Al5As2P3 (space group R3m) by MACE-MPA-0 (machine-learned potential) -> volume 21.7 Å³/atom
Cd4SeSTe2 (space group Pm), -2.4% biaxial strain in the (001) plane by DFT-PBEsol -> energy relative to the unstrained cell 7.630 meV/atom, mean in-plane stress, positive in tension -1.550 GPa
rhombohedral lanthanum aluminate (space group R-3c), +1% biaxial strain parallel to (0001) by DFT (LDA) -> mean electron effective mass 0.82 m_e
S2Se3Sn5 (space group R-3m), uniaxial strain ε = -2% along [100] by DFT-PBE -> mean transverse strain 0.630 %
SnSeS, sheet, +3% biaxial strain in its plane by r2SCAN+D3(BJ)-ATM -> energy relative to the unstrained cell 19.60 meV/atom, mean in-plane stress, positive in tension 2.414 N/m
GePd2Si (space group Pmn21), -0.75% biaxial strain parallel to (001) by rSCAN -> theoretical band gap 0.00 eV
AlBN2 (space group P3m1), -3.6% biaxial strain parallel to (0001) by DFT-PBE -> lowest optical phonon at the zone centre (negative if imaginary) 300.9 cm⁻¹, mean electronic relative permittivity 4.942
B4Mn3V3 (space group Amm2) by DFT-PBE -> lattice constant a 3.009 Å, lattice constant b 7.909 Å, lattice constant c 7.762 Å
MgO2Zn (space group Pmn21), +2% biaxial strain parallel to (001) by HSE06@PBE -> theoretical smallest direct gap 3.663 eV; vs measured: MgO2Zn (alloy, P63mc): band gap 4.5 eV (film)
BeCdP4Si2 (space group I-4), under an applied pressure of 4 GPa by DFT-PBE -> change in volume -4.291 %
LuNbO6Pb2 (space group P4/mmm) by AM05 (remark: doubtful) -> hole mass (harmonic mean over directions) 0.785 m_e
titanium dioxide (space group P3221) by r2SCANh -> theoretical band gap 4.81 eV; vs measured: TiO2 (phase not stated): band gap 3.2 eV
L12 TaIr3 (space group Pm-3m) by DFT-PBEsol -> volume 14.6 Å³/atom; vs measured: volume 14.67 Å³/atom (diffraction)
GeNi4Si (space group P-6m2) by MS2 -> theoretical band gap 0.00 eV
FeCoPtNi (space group Pmm2), -1.6% uniaxial strain along [010] by vdW-DF-C09 -> volume 12.0 Å³/atom
ScSbS3, sheet by DFT-HSE06 -> theoretical band gap 1.88 eV